## Mg6Pd2AlGa [Pmm2]
r²SCAN results
mean atomic volume: 19.0 Å³ per atom

## monoclinic PdGeTe$_{4}$ [No. 10]
rev-vdW-DF2 results
mean atomic volume: 26.7 Å³ per atom

## monoclinic LiP$_{3}$O$_{8}$ [No. 12]
SCAN+rVV10 results
remark: doubtful: it relaxed to a cell whose proportions differ from the given one's by over 8%
mean atomic volume: 10.2 Å³ per atom

## monoclinic titanium diselenide (TiSe$_{2}$) [No. 12]
PBEsol results
mean atomic volume: 24.3 Å³ per atom
experiment: TiSe2 (P-3m1): volume = 21.60 Å³/atom (diffraction)